When TiN (Fm-3m) is measured, the work function is 4.5 eV.
Q: What does GGA-PBE give for the (001) surface of rock-salt TiN (Fm-3m) (6.3 Å film)?
A: The workfunction is 2.7 eV.

In the lab, Pt2Si (I4/mmm) shows a work function of 5.17 eV (photoemission in ultrahigh vacuum).
Q: What does GGA-PBE give for the (010) surface of orthorhombic diplatinum silicide (Pt2Si) (Pnma) (7.3 Å slab)?
A: The workfunction is 4.8 eV.

Task: estimate the GGA-PBEsol result for the (001) surface of tetragonal TaNb4N5 (I4/m) (4.3 Å slab).
Answer: workfunction 3.1 eV

Measurements on CuO (C2/c) find a work function of 5.34 eV (photoemission).
Task: estimate the DFT-LDA result for the (101) surface of tetragonal cupric oxide (CuO) (P42/mmc) (10.1 Å slab).
Answer: workfunction 5.8 eV